[r2SCAN] tetragonal Pt₃OsY₂Si₄ (space group P-4m2), -2.4% biaxial strain in the (001) plane: average volume per atom = 16.5 Å³/atom
[PBEsol] GeO (space group Cmce): average volume per atom = 14.3 Å³/atom
[r2SCAN] tetragonal In₉LaCa₂ (space group I4/mmm), I4/mmm order with 56% unlike pairs: average volume per atom = 26.1 Å³/atom
[MACE-MPA-0 (machine-learned potential)] OsPt4Ni3 (space group I4/mmm): average volume per atom = 13.8 Å³/atom
[HSE06+D3] monoclinic Sn₂HfS₂Se₄ (space group Cm): average volume per atom = 25.6 Å³/atom
[r2SCAN+rVV10] 1T-SnSe2 (space group P-3m1): average volume per atom = 26.3 Å³/atom; vs measured: volume = 25.74 Å³/atom (diffraction)
[HSE06] zinc-blende MgSe (space group F-43m), +1.5% biaxial strain in the (001) plane: average volume per atom = 26.5 Å³/atom
[SevenNet-0 (machine-learned potential)] orthorhombic Co₅Cr₂Mn (space group Cmmm): average volume per atom = 10.8 Å³/atom
[r2SCAN] FePtF6 (space group P-31c), no spin: average volume per atom = 11.0 Å³/atom
[GAM] trigonal TiCu₂N₂ (space group P-3m1): average volume per atom = 10.9 Å³/atom
[PBEsol] monoclinic ZnPb₅Se₆ (space group C2/m): average volume per atom = 26.8 Å³/atom
[MS0] MgPdGa (space group I4mm): average volume per atom = 15.7 Å³/atom
[PBEsol] Mo2RhNi (space group Pmmn), +2.25% biaxial strain in the (001) plane: average volume per atom = 13.9 Å³/atom
[PET-MAD-S 1.6 (machine-learned potential)] Hg3ZnS4 (space group Amm2): average volume per atom = 24.3 Å³/atom
[PBEsol] tetragonal Pb₄Pt₃RhLa₂ (space group P-4m2): average volume per atom = 23.6 Å³/atom
[PBEsol] tetragonal Ta₄N₅ (space group I4/m), -2% biaxial strain in the (100) plane: average volume per atom = 10.7 Å³/atom
[PBEsol] YSc2Al2N5 (space group C2/m): average volume per atom = 10.8 Å³/atom
[HSE06] tetragonal MnNa₂RbO₄ (space group I-4): average volume per atom = 17.1 Å³/atom
[PBEsol] tetragonal GaNi₅As (space group P4/mmm): average volume per atom = 11.8 Å³/atom
[PBEsol] hexagonal Zn₂PtGe (space group P6₃/mmc): average volume per atom = 15.7 Å³/atom
[HSE06] orthorhombic NiCo₃Mn₄ (space group Amm2) (remark: doubtful: a missing or small moment may come from starting with too little spin, or none): average volume per atom = 10.0 Å³/atom
[PET-OMAD-S (machine-learned potential)] rhombohedral PbTlBr₃ (space group R-3c): average volume per atom = 36.4 Å³/atom
[r2SCAN] hexagonal ScYCTe (space group P6₃mc): average volume per atom = 20.4 Å³/atom
[PET-MAD-S 1.6 (machine-learned potential)] tetragonal AgRb₂Br₇ (space group I4/mmm): average volume per atom = 35.9 Å³/atom
[PET-OMat-S (machine-learned potential)] hexagonal CuCo₃CaB (space group P6/mmm): average volume per atom = 12.7 Å³/atom
[PBEsol] tetragonal BiCa₂I (space group P4/mmm): average volume per atom = 32.9 Å³/atom
[r2SCAN] NiSn4 (space group P3121): average volume per atom = 22.9 Å³/atom
[PET-MAD-S 1.6+D3(BJ) (machine-learned potential)] MgSn5O6 (space group P4mm), at 1.5 GPa (remark: doubtful: the cell isn't fully relaxed): average volume per atom = 16.7 Å³/atom
[PET-OMAD-S+D3(BJ) (machine-learned potential)] orthorhombic Cl (space group Cmce), at 3 GPa: average volume per atom = 20.5 Å³/atom; vs measured: Cl (Cmce) at ambient pressure: volume = 29.12 Å³/atom (160 K, diffraction)
[rVV10] NbVS2Se2 (space group P-3m1), spins alternating (0001) planes: average volume per atom = 20.3 Å³/atom
[PBEsol] hexagonal Ag₃Cd (space group P6₃/mmc), -1.5% biaxial strain in the (0001) plane: average volume per atom = 17.1 Å³/atom
[r2SCAN] Sr3Ga2As4 (space group C2/c), -1.6% biaxial strain in the (100) plane: average volume per atom = 26.5 Å³/atom